DFT results

[self-consistent phonons (a learned potential corrected by r²SCAN, on DFT's structure as the potential relaxed it when warm)] Ca3GeO (C2221), temperature: 300: lowest static phonon frequency in the supercell at room temperature (SCPH, r2SCAN-corrected potential) = -20 cm-1, lowest static phonon frequency among unit-cell-doubling modes at room temperature from SCPH using an r²SCAN-corrected interatomic potential = 33 cm-1, static-limit frequency of the softest q = 0 optical phonon at room temperature from SCPH with a machine-learned force field corrected to r²SCAN = -20 cm-1, lowest optical ω_static(Γ), if polar (SCPH, 300 K, r2SCAN-corrected MLP) = -20 cm-1, anharmonicity measure σ at room temperature from SCPH with an r2SCAN-corrected potential = 0.25, volume at room temperature from SCPH with an r2SCAN-corrected machine-learned potential = 21.36 Å^3/atom [measured: Ca3GeO (Pm-3m): volume = 21.14 Å³/atom (diffraction)]
[DFT-r2SCAN] Pt2CuAu (R-3m): volume per atom = 15.0 Å^3/atom
[DFT-r2SCAN] Na2TaSbO6 (P21/m): enthalpy of formation = -2.33 eV/atom
[DFT-r2SCAN] LiRh4AlGe2 (P4/mmm): net magnetization = 0.00 Bohr magnetons per atom
[DFT-r2SCAN] HfVSb (I4/mmm), wavelength: 480, thickness: 10: minimum ħω_p over polarizations = 2.43 eV, reflectivity at 480 nm = 48 %, plasmonic figure of merit −ε′/ε″ at 480 nm = 0.00, perceptual lightness L* = 75, a* (redness/greenness) = -2, b* value = 6
[DFT (LDA)] CaCl2 (Fd-3m): volume per atom = 28.4 Å^3/atom [measured: CaCl2 (Pnnm): volume = 28.09 Å³/atom (diffraction)]
[r²SCAN+rVV10] La3BiO4Br4 (Pmm2): volume per atom = 21.2 Å^3/atom
[DFT-PBE] SrSiP2 (I-42d): calculated smallest direct band-gap energy Eg,dir = 1.28 eV
[RPBE] Sr(N3)2 (strontium diazide) (Fddd), compare: mixture: RPBE band gap = 3.72 eV
[r²SCAN+rVV10] Sr2Cu6P5 (I4/mmm): volume per atom = 15.6 Å^3/atom [measured: volume = 16.06 Å³/atom (293 K, diffraction)]
[DFT-r2SCAN] Na4OI2 (I4/mmm): optical dielectric constant = 3.21, lowest optical phonon frequency ω_opt(Γ) = 55 cm-1, highest zone-centre phonon wavenumber with the longitudinal-optical (LO) correction = 424 cm-1, lowest polar transverse optical phonon frequency ωTO = 96 cm-1, Δn(0) = 0.13
[DFT-r2SCAN] CuAl2Ge2As5 (C2): optical dielectric constant = 13.71
[DFT-HSE06] Tl2S (P31m): calculated smallest direct band-gap energy Eg,dir = 1.60 eV, bandgap calculated with spin–orbit coupling (SOC) = 1.24 eV [measured: Tl2S (R-3): band gap = 1.0 eV (approximate), band gap = 1.2 eV]
[r²SCAN, of the electrons alone, at long wavelengths] LiSb5S8 (P-1): Δn = 0.682, index of refraction (n) = 3.103
[r²SCAN+rVV10] NbOF3 (niobium oxide trifluoride) (Cm) (remark: without LO-TO splitting): highest-frequency Γ mode without LO–TO splitting = 776 cm-1
[r²SCAN with independent particles and HSE06's gap, at long wavelengths] Cs2CdP2O7 (Pnma): IPA birefringence Δn(0) in the static limit = 0.009, index of refraction n(λ → ∞) at the independent-particle level = 1.58